According to PBEsol, rhombohedral radium tin fluoride (RaSnF6) in R-3 has an arithmetic mean of the Voigt and Reuss shear moduli of 22.70 GPa, a Young's modulus E in the Hill approximation of 56.11 GPa, a C$_{11}$ of 69.45 GPa, a C$_{12}$ of 15.73 GPa and a C$_{13}$ of 12.70 GPa.

According to PET-OMat-S (machine-learned potential), Ca2Cu3AlGa4 in P-4m2 has an arithmetic mean of the Voigt and Reuss shear moduli of 25.53 GPa, a Young's modulus E in the Hill approximation of 67.90 GPa, a C$_{11}$ of 91.02 GPa, a C$_{12}$ of 42.78 GPa, a C$_{13}$ of 59.87 GPa and a C$_{33}$ of 96.49 GPa.

At the MACE-MPA-0 (machine-learned potential) level, SnLa$_{2}$O$_{2}$ in I4/mmm shows an arithmetic mean of the Voigt and Reuss shear moduli of 34.62 GPa, a Young's modulus E in the Hill approximation of 88.81 GPa, a C$_{11}$ of 129.2 GPa, a C$_{12}$ of 38.05 GPa, a C$_{13}$ of 38.60 GPa and a C$_{33}$ of 124.0 GPa.

In experiments on HfO2 (P21/c), the shear modulus is 109.2 GPa (powder, sonic resonance at room temperature) and the Young's modulus is 283.6 GPa (powder, sonic resonance at room temperature). According to MACE-MPA-0 (machine-learned potential), rutile hafnium oxide in P4$_{2}$/mnm has an arithmetic mean of the Voigt and Reuss shear moduli of 103.4 GPa, a Young's modulus E in the Hill approximation of 266.6 GPa, a C$_{11}$ of 265.3 GPa, a C$_{12}$ of 177.0 GPa, a C$_{13}$ of 148.2 GPa and a C$_{33}$ of 455.3 GPa.

According to MACE-MPA-0 (machine-learned potential), Sc$_{3}$LuO$_{6}$ in R-3 has an arithmetic mean of the Voigt and Reuss shear moduli of 76.75 GPa, a Young's modulus E in the Hill approximation of 194.1 GPa, a C$_{11}$ of 305.5 GPa, a C$_{12}$ of 114.4 GPa, a C$_{13}$ of 62.06 GPa and a C$_{33}$ of 194.2 GPa.

According to PET-OMat-S (machine-learned potential), GaCoRhTi in I-4m2 has an arithmetic mean of the Voigt and Reuss shear moduli of 57.49 GPa, a Young's modulus E in the Hill approximation of 156.1 GPa, a highest Γ-point phonon frequency of the simulation cell of 292.2 1/cm, a ν (Hill average) of 0.358, a polycrystalline P-wave velocity of 5.504 km s⁻¹ and an aggregate shear-wave velocity V$_{S}$ of 2.590 km s⁻¹.

According to MACE-MPA-0 (machine-learned potential), Re$_{4}$WTi$_{5}$ in P4/mmm (4 GPa) has an arithmetic mean of the Voigt and Reuss shear moduli of 67.99 GPa, a Young's modulus E in the Hill approximation of 187.3 GPa, a C$_{11}$ of 350.5 GPa, a C$_{12}$ of 208.1 GPa, a C$_{13}$ of 205.1 GPa and a C$_{33}$ of 350.2 GPa.

At the PBEsol level, Lu3RuGa2Zn3 in P-62m (on the lattice of Sc3RuGa2Zn3) (remark: doubtful) shows an arithmetic mean of the Voigt and Reuss shear moduli of 37.30 GPa, a Young's modulus E in the Hill approximation of 101.8 GPa, a ν (Hill average) of 0.364, a polycrystalline P-wave velocity of 4.079 km s⁻¹, an aggregate shear-wave velocity V$_{S}$ of 1.884 km s⁻¹ and a θ$_{D}$^el of 246.3 K.

At the MACE-MPA-0 (machine-learned potential) level, PdLi8 in I4/mmm shows an arithmetic mean of the Voigt and Reuss shear moduli of 9.20 GPa, a Young's modulus E in the Hill approximation of 24.36 GPa, a C$_{11}$ of 40.22 GPa, a C$_{12}$ of 8.68 GPa, a C$_{13}$ of 19.90 GPa and a C$_{33}$ of 31.14 GPa.

At the PET-OMAD-S (machine-learned potential) level, AlRuMg$_{2}$ in P6$_{3}$/mmc shows an arithmetic mean of the Voigt and Reuss shear moduli of 38.94 GPa, a Young's modulus E in the Hill approximation of 101.7 GPa, a C$_{11}$ of 157.5 GPa, a C$_{12}$ of 84.60 GPa, a C$_{13}$ of 56.45 GPa and a C$_{33}$ of 104.7 GPa.

At the PBEsol level, RbMgCrF6 in P312 shows an arithmetic mean of the Voigt and Reuss shear moduli of 17.38 GPa, a Young's modulus E in the Hill approximation of 45.47 GPa, a C$_{11}$ of 79.92 GPa, a C$_{12}$ of 37.91 GPa, a C$_{13}$ of 23.06 GPa and a C$_{33}$ of 46.88 GPa.

At the PET-OMat-S (machine-learned potential) level, ordered TiAuAl$_{0.5}$In$_{0.5}$ in P-4m2 shows an arithmetic mean of the Voigt and Reuss shear moduli of 46.99 GPa, a Young's modulus E in the Hill approximation of 122.8 GPa, a C$_{11}$ of 174.4 GPa, a C$_{12}$ of 60.09 GPa, a C$_{13}$ of 83.03 GPa and a C$_{33}$ of 153.3 GPa.